KZnBi (space group P63/mmc, #194); r2SCAN+rVV10; enthalpy of formation -0.36 eV/atom
Ca2NF (space group Fd-3m, #227); DFT-HSE06; theoretical minimum vertical gap between the valence and conduction bands 3.00 eV
CuFeSeI (space group P3m1, #156); r2SCAN+rVV10; ρ 5.60 g/cc; decomposition energy (negative if stable) 116 meV/atom; cohesive energy Ec 3.49 eV/atom
Ti2PtH2 (space group I4/mmm); rev-vdW-DF2; ρ 9.42 g/cc; decomposition energy (negative if stable) 34 meV/atom; density of states at the Fermi level 0.85 per eV per atom
Ni3TeO6 (space group R3, #146); r2SCAN+rVV10; ρ 6.48 g/cc; decomposition energy (negative if stable) -33 meV/atom; cohesive energy Ec 4.66 eV/atom
TiB4 (space group Cmcm, #63); DFT-PBE; magnetic moment per atom 0.00 μB per atom
Br2O3 (space group P1), compare: elements; DFT (LDA); V0 (LDA) 18.87 A^3/atom; E_f (LDA) 0.059 eV/atom
Ti3Si4Sb2 (space group Cmcm, #63); DFT-PBE; shear modulus 98 GPa; Young modulus 229 GPa
NaClO4·H2O (space group C2/c, #15); an optimally tuned hybrid; theoretical energy gap 10.92 eV
ZnVBrCl3 (space group Pmc21, #26); r2SCAN+U; ρ 3.24 g/cc; decomposition energy (negative if stable) 92 meV/atom
NiPtTe3 (space group R-3m, #166); r2SCAN+rVV10; magnetic moment per atom 0.00 μB per atom
delafossite CoPdO2; DFT-PBE; B0 202 GPa [measured: bulk modulus = 224 GPa (3-layer polytype, powder, high-pressure XRD to 10 GPa)]
ordered ZnTe0.25S0.75 (space group I-42m, #121), start: r²SCAN; GW (G₀W₀@r2SCAN); theoretical energy gap 3.08 eV
Li2TiCl4 (space group Imma, #74); r2SCAN+U+rVV10; ρ 2.38 g/cc; decomposition energy (negative if stable) 6 meV/atom
Rb2WO4 (space group C2/m, #12); DFT-HSE06; theoretical minimum vertical gap between the valence and conduction bands 6.22 eV; ρ 4.72 g/cc; decomposition energy (negative if stable) -154 meV/atom
La2Fe2Cl (space group P63/mmc); DFT-r2SCAN; enthalpy of formation -0.68 eV/atom